| compound | space group | case | measured | method | remark | top optical phonon [cm-1] |
|---|---|---|---|---|---|---|
| ZnMnF6 | R-3, #148 | with the lattice vectors of ZnIrF6 | - | r2SCAN | without LO-TO splitting | 624 |
| ordered Hg0.6Zn0.4S0.2Te0.8 | Cm, #8 | - | - | Stillinger-Weber (force field) | without LO-TO splitting | 391 |
| ScNbMn2 | P4/mmm, #123 | - | - | PET-OMat-S (machine-learned potential) | without LO-TO splitting | 234 |
| BeHg4Te5 | I-4, #82 | - | - | HSE06 | without LO-TO splitting | 413 |
| Cu2ZnBr4 | P-42m, #111 | under 1.5 GPa | - | r2SCAN | without LO-TO splitting | 215 |
| ZrSe | P4/nmm | on the lattice of ZrS | - | r2SCAN | without LO-TO splitting | 248 |
| Lu2Sn | P63/mmc, #194 | - | - | PBEsol | without LO-TO splitting | 149 |
| ordered Zr0.5Ti0.5Te2 | P2/m, #10 | -1% [001] uniaxial strain | - | r2SCAN+D3(BJ) | without LO-TO splitting | 250 |
| HgGe2Sn2Te5 | Imm2, #44 | - | - | r2SCAN | without LO-TO splitting | 144 |
| RbAgO2 | Pmmm, #47 | with the lattice vectors of KAgO2 | - | PBEsol | without LO-TO splitting | 597 |
| Y2ZnIn | P4/mmm, #123 | -1.2% [001] uniaxial strain | - | MACE-MPA-0 (machine-learned potential) | without LO-TO splitting | 140 |
| La3Sn2Ga | P-3m1 | - | - | HSE06 | without LO-TO splitting | 137 |
| NaInSnF6 | P312 | +0.5% biaxial strain in the (0001) plane | - | HSE06 | without LO-TO splitting | 555 |
| layered perovskite Sr2TiO4 | - | +2.25% shear, axes [001] and [110] | unstrained Sr2TiO4 (I4/mmm): highest zone-centre phonon 578 cm⁻¹ (powder, Raman) | r2SCAN | without LO-TO splitting | 563 |
| TiTaCu | P4/nmm, #129 | under 9 GPa | - | HSE06 | without LO-TO splitting | 279 |
| InSnBi | F-43m, #216 | - | - | r2SCAN | without LO-TO splitting | 86 |